Calculations on Mn2Ge in #194 (+4.5% shear, axes [0001] and [11-20]) with LDA yield a net magnetic moment μ of 1.56 μ_B/atom.
Calculations on Ni2Cu in #164 with HSE06 yield a net magnetic moment μ of 0.54 μ_B/atom.
Calculations on ordered Sn0.25Ge0.75O2 in #71 with PBEsol (remark: doubtful) yield an average high-frequency dielectric constant of 4.607 and a long-wavelength refractive index n∞ averaged over polarisation directions of 2.146.
Calculations on NaBiTi2O6 in #44 with r2SCAN (remark: doubtful) yield a conduction-band effective mass of 0.94 mₑ.
Calculations on Rh3Ga2Al in P4/mmm with PBEsol yield a mass per unit volume of 9.873 g/cc, an average distance from each atom to its closest neighbor of 2.584 Å, an a of 2.986 Å, a lattice parameter c of 8.961 Å and an average distance from the Rh site to its 8 nearest neighbors of 2.586 Å.
With AM05, we obtain for Ni2Zn2Ge in P-3m1 (remark: doubtful: it includes the strain energy of another functional's geometry) a ΔEf of -0.25 eV/atom.
With r2SCAN+D3(BJ), we obtain for YLuB2 in P-1 a ΔEf of -0.48 eV/atom.
Calculations on CsRbThSnS4 in #10 with PBEsol yield a bulk modulus B0 of 41 GPa.
With r2SCAN, we obtain for bcc V (remark: doubtful) an electron-phonon coupling strength λ of 1.925 and an average distance an electron travels between collisions at 300 K of 1.331 nm. Measurements on it find an electron–phonon coupling constant of 0.6 (empirical, from tunnelling, Tc and specific heat).
With PBEsol, we obtain for SnSi2 in #74 (0.5 GPa) a D(E) averaged from about 0.2 eV below to about 0.2 eV above EF of 0.145 states/eV per atom.
Calculations on Ga4CO4 in Cmc21 with PBEsol yield a bulk modulus B0 of 116 GPa.
Calculations on HfAgNiCu in Pmmm (on the lattice of HfRhNiCu) with MS-PBEl yield a net magnetic moment μ of 0.00 μ_B/atom.
With PBEsol, we obtain for BaAuSn in #194 (remark: without LO-TO splitting) a highest phonon wavenumber at q = 0 (without LO–TO splitting) of 155 cm^-1.
With r2SCAN, we obtain for RuPt in Pmma a ΔEf of 0.10 eV/atom.
Calculations on BaAg2GeSi in #42 with PET-OMAD-S (machine-learned potential) yield an average volume per atom of 21.5 A^3/atom.
With r2SCAN, we obtain for LuC8 in #191 a ΔEf of -0.04 eV/atom.
Calculations on Ag2CdSnS3Se in #8 with HSE06 yield a ΔEf of -0.45 eV/atom.
With r2SCAN, we obtain for MgPb2Sn2Te5 in #44 a lowest ω_opt(Γ) (< 0 if imaginary) of -48.49 cm^-1.
Calculations on γ-GaSe (-2% strain applied along the [1-100] axis) with rVV10 yield an energy relative to the unstrained structure of 2.522 meV atom⁻¹ and a σ (uniaxial, tension positive) of -1.582 GPa.
With LDA, we obtain for ordered NaIn0.5Ga0.5S2 in #121 a conduction-band effective mass of 0.22 mₑ.
With r2SCAN, we obtain for Cu2Tl2Se3S in C2 (at 4 GPa) an average volume per atom of 23.3 A^3/atom.
Calculations on ordered In0.25Al0.75P0.25As0.75 in #25 (-2% strain applied along the [010] axis) with PBEsol (remark: without LO-TO splitting) yield a highest phonon wavenumber at q = 0 (without LO–TO splitting) of 417 cm^-1.
Calculations on ordered CdSe0.25Te0.75 in #6 with bond-order (force field) yield a lowest ω_opt(Γ) (< 0 if imaginary) of 49.83 cm^-1.
With r2SCAN, we obtain for Al3NO3 in #166 an a of 5.617 Å, a lattice parameter c of 13.95 Å, a mass per unit volume of 3.735 g/cc and an average distance from each atom to its closest neighbor of 1.849 Å. In experiments on Al3NO3 (cubic, Fd-3m), the density is 3.78 g/cm³ (calculated from lattice parameter).
With HSE06, we obtain for MgIr3 in #44 a bulk modulus B0 of 282 GPa.
Calculations on ordered MgSnSe1.5Te0.5 in #8 (-3% biaxial strain parallel to (100)) with N12 (remark: doubtful) yield an average high-frequency dielectric constant of 17.64 and a long-wavelength refractive index n∞ averaged over polarisation directions of 4.200.
With r2SCAN, we obtain for ordered Ta0.25Nb0.75As0.25P0.75 in #25 a D(E) averaged from about 0.2 eV below to about 0.2 eV above EF of 0.116 states/eV per atom.
Calculations on BaCaIrAgN in #74 (+1% biaxial strain parallel to (001)) with HSE06 (remark: without LO-TO splitting) yield a highest phonon wavenumber at q = 0 (without LO–TO splitting) of 774 cm^-1.
With TPSS, we obtain for antifluorite K2S a calculated Eg^dir of 2.953 eV.
With PBEsol, we obtain for Zn2SnO4 in #141 (9 GPa) (remark: without LO-TO splitting) a highest phonon wavenumber at q = 0 (without LO–TO splitting) of 688 cm^-1. As measured, Zn2SnO4 (inverse spinel, Fd-3m) at ambient pressure has a highest zone-centre phonon of 667 cm⁻¹ (ceramic, 300 K, Raman spectroscopy).
With AM05, we obtain for chalcopyrite ZnSnN2 in #122 (+1% biaxial strain parallel to (001)) a lowest ω_opt(Γ) (< 0 if imaginary) of 145.0 cm^-1.
Calculations on AlB2N3 in Cmc21 (at 4 GPa) with MN12-SX yield a calculated bandgap energy of 5.92 eV.